When Sc3As2S (P-3m1, #164) (+2.4% biaxial strain in the (0001) plane) is calculated with DFT-r2SCAN (remark: without LO-TO splitting), the highest phonon wavenumber at q = 0 (without LO–TO splitting) is 278 1/cm.
When Nb2PtAl3 (Cmmm, #65) (+2% biaxial strain in the (001) plane, other dimensions held) is calculated with DFT-HSE06 (remark: without LO-TO splitting), the highest phonon wavenumber at q = 0 (without LO–TO splitting) is 330 1/cm.
We ran DFT-PBEsol on In3GaAlN5 (R3m) (-3% biaxial strain in the (10-10) plane) (remark: without LO-TO splitting) and found that its highest phonon wavenumber at q = 0 (without LO–TO splitting) is 796 1/cm.
When ZnNi2In (Pmm2, #25) (on the lattice of ZnPt2In) is calculated with DFT-HSE06 (remark: without LO-TO splitting), the highest phonon wavenumber at q = 0 (without LO–TO splitting) is 160 1/cm.
We ran r2SCAN+rVV10 on WMo2Se2Te4 (P3m1, #156) (+1% biaxial strain in the (0001) plane) (remark: without LO-TO splitting) and found that its highest phonon wavenumber at q = 0 (without LO–TO splitting) is 296 1/cm.
We ran SevenNet-0 (machine-learned potential) on LiSr2CuO4 (P4/mmm, #123) (remark: without LO-TO splitting) and found that its highest phonon wavenumber at q = 0 (without LO–TO splitting) is 496 1/cm.
When In4AsSb3 (Amm2) is calculated with DFT-r2SCAN (remark: without LO-TO splitting), the highest phonon wavenumber at q = 0 (without LO–TO splitting) is 194 1/cm.
We ran MACE-MPA-0 (machine-learned potential) on CoB (Pnma) (-1.6% biaxial strain in the (001) plane) (remark: without LO-TO splitting) and found that its highest phonon wavenumber at q = 0 (without LO–TO splitting) is 702 1/cm.
When Mg2CdZnTe4 (Cm) is calculated with DFT-PBEsol (remark: without LO-TO splitting), the highest phonon wavenumber at q = 0 (without LO–TO splitting) is 264 1/cm.
We ran HISS on Cs2GeCl5Br (I4mm) (-0.8% uniaxial strain along [110]) (remark: without LO-TO splitting) and found that its highest phonon wavenumber at q = 0 (without LO–TO splitting) is 320 1/cm.
When K2CsSbO4 (I-4, #82) is calculated with r2SCAN+D3(BJ) (remark: without LO-TO splitting), the highest phonon wavenumber at q = 0 (without LO–TO splitting) is 719 1/cm.
When γ-cesium lead iodide (Pnma, #62) (-0.5% biaxial strain in the (001) plane) is calculated with DFT-PBEsol (remark: without LO-TO splitting), the highest phonon wavenumber at q = 0 (without LO–TO splitting) is 116 1/cm.
When CuAlBr4 (I-4) is calculated with DFT-r2SCAN (remark: without LO-TO splitting), the highest phonon wavenumber at q = 0 (without LO–TO splitting) is 384 1/cm.
We ran CHGNet 0.3.0 (machine-learned potential) on Mg3SnS4 (P4/mmm, #123) (+1.8% shear strain between [100] and [001]) (remark: without LO-TO splitting) and found that its highest phonon wavenumber at q = 0 (without LO–TO splitting) is 280 1/cm.
When tetragonal calcium tungstate (at 12 GPa) is calculated with DFT-HSE06 (remark: without LO-TO splitting), the highest phonon wavenumber at q = 0 (without LO–TO splitting) is 974 1/cm. Measurements on CaWO4 (I41/a) at ambient pressure find a highest zone-centre phonon of 911 cm⁻¹ (room-temperature Raman scattering).
We ran DFT-PBEsol on NbIrCo (P63/mmc, #194) (at 4 GPa) (remark: without LO-TO splitting) and found that its highest phonon wavenumber at q = 0 (without LO–TO splitting) is 263 1/cm.
When In3GaP3As (Pm, #6) (at 4 GPa) is calculated with DFT-PBEsol (remark: without LO-TO splitting), the highest phonon wavenumber at q = 0 (without LO–TO splitting) is 370 1/cm.
When B2 PdCu (-1% biaxial strain in the (111) plane) is calculated with DFT-PBEsol (remark: without LO-TO splitting), the highest phonon wavenumber at q = 0 (without LO–TO splitting) is 235 1/cm.
We ran DFT-HSE06 on Cs2SrCl4 (I4/mmm, #139) (remark: without LO-TO splitting) and found that its highest phonon wavenumber at q = 0 (without LO–TO splitting) is 241 1/cm.
We ran DFT-HSE06 on ZrAuAl (P63/mmc, #194) (-1.5% uniaxial strain along [11-20]) (remark: without LO-TO splitting) and found that its highest phonon wavenumber at q = 0 (without LO–TO splitting) is 347 1/cm.
When InAuSn (I4/mmm, #139) is calculated with DFT-r2SCAN (remark: without LO-TO splitting), the highest phonon wavenumber at q = 0 (without LO–TO splitting) is 155 1/cm.
We ran DFT (LDA) on CuSnSb2 (Cmmm) (remark: without LO-TO splitting) and found that its highest phonon wavenumber at q = 0 (without LO–TO splitting) is 212 1/cm.
When MgCu2SnTe4 (I-42m, #121) is calculated with PET-OMAD-S (machine-learned potential) (remark: without LO-TO splitting), the highest phonon wavenumber at q = 0 (without LO–TO splitting) is 261 1/cm.
We ran DFT-r2SCAN on ZnSnTeO6 (P312) (remark: without LO-TO splitting) and found that its highest phonon wavenumber at q = 0 (without LO–TO splitting) is 673 1/cm.
We ran DFT-r2SCAN on Ta2CrRu (Fm-3m, #225) (remark: without LO-TO splitting) and found that its highest phonon wavenumber at q = 0 (without LO–TO splitting) is 277 1/cm.
When BeCdGeS3O (P1, #1) (+2% biaxial strain in the (010) plane) is calculated with DFT-PBEsol (remark: without LO-TO splitting), the highest phonon wavenumber at q = 0 (without LO–TO splitting) is 772 1/cm.
We ran rVV10 on ZrPtSSe3 (P3m1, #156) (+0.75% biaxial strain in the (0001) plane) (remark: without LO-TO splitting) and found that its highest phonon wavenumber at q = 0 (without LO–TO splitting) is 288 1/cm.
When SnAlSe (P4/nmm, #129) is calculated with DFT-r2SCAN (remark: doubtful: it relaxed to a cell whose proportions differ from the given one's by over 8%; without LO-TO splitting), the highest phonon wavenumber at q = 0 (without LO–TO splitting) is 208 1/cm.
When Sc2SSe2 (Immm) is calculated with PET-MAD-S 1.6+D3(BJ) (machine-learned potential) (remark: without LO-TO splitting), the highest phonon wavenumber at q = 0 (without LO–TO splitting) is 294 1/cm.
We ran DFT-r2SCAN on ordered HgSe0.375Te0.625 (P3m1, #156) (remark: without LO-TO splitting) and found that its highest phonon wavenumber at q = 0 (without LO–TO splitting) is 163 1/cm.
We ran DFT-PBEsol on Hf2Si3C5 (Imm2, #44) (remark: without LO-TO splitting) and found that its highest phonon wavenumber at q = 0 (without LO–TO splitting) is 905 1/cm.
We ran DFT-HSE06 on V6Mo3ZnW2 (Immm, #71) (remark: without LO-TO splitting) and found that its highest phonon wavenumber at q = 0 (without LO–TO splitting) is 322 1/cm.